Simulation summary

Ruddlesden-Popper Sr2TiO4 [I4/mmm] was studied in DSH, where its calculated energy band gap equals 4.69 eV. Experiment gives it a band gap of 3.25 eV (powder, photoelectrochemical photocurrent spectrum). K2PbGeBr6 [R3] (at 3 GPa) was studied in r2SCAN (remark: without LO-TO splitting), where its ω_max(Γ) equals 179 cm-1.